crystal	space group	method	remark	highest phonon wavenumber at q = 0 (without LO–TO splitting) [cm⁻¹]	lab value
lithium cadmium scandium telluride (LiCd₂ScTe₄)	I4̄2m, tetragonal	PET-OMAD-S (machine-learned potential)	without LO-TO splitting	304	-
Nb-Cu compound Nb₇Cu	I4/mmm, tetragonal	GFN1-xTB (tight binding)	without LO-TO splitting	169	-
Mg2TiS4	P-3m1	DFT (PBEsol)	without LO-TO splitting	447	-
sodium vanadium cobalt phosphide (NaVCoP₂)	I4̄m2, tetragonal	MACE-MPA-0 (machine-learned potential)	without LO-TO splitting	318	-
CaLaNi4As4	P4/mmm	DFT (PBEsol)	without LO-TO splitting	251	-
cesium aluminum sulfide (CsAlS₂)	C2/c, monoclinic	DFT (PBEsol)	without LO-TO splitting	519	-
Ti-Pt-Ni compound Ti₃Pt₂Ni	P2₁/m, monoclinic	DFT (PBEsol)	without LO-TO splitting	281	-
Eu2STe	Pmc21	DFT (PBEsol)	without LO-TO splitting	243	-
silver phosphide	Pm3̄m, cubic	optB88-vdW	without LO-TO splitting	342	-
rubidium silver carbide (RbAgC₂)	P4₂/mmc, tetragonal	DFT (PBEsol)	without LO-TO splitting	1994	RbAgC2 (P4/mmm): highest zone-centre phonon = 1961 cm⁻¹ (powder, Raman)
Ag-Pd-Au-Sn compound Ag₂PdAuSn₂	P4/nmm, tetragonal	PET-OMat-S (machine-learned potential)	without LO-TO splitting	162	-
U-Sn compound USn	P4/mmm, tetragonal	PET-OMat-S (machine-learned potential)	doubtful: it relaxed to a cell whose proportions differ from the given one's by over 8%; without LO-TO splitting	154	-
silver bismuth telluride	I4̄2d, tetragonal	DFT (PBEsol)	without LO-TO splitting	136	-
iron titanium silicide (Fe₄Ti₃Si)	Im3̄m, cubic	MACE-MPA-0 (machine-learned potential)	without LO-TO splitting	332	-
Ta3Nb7	C2/m	DFT (PBEsol)	without LO-TO splitting	207	-
I₆MgNaSb	P312, trigonal	DFT (r2SCAN)	without LO-TO splitting	207	-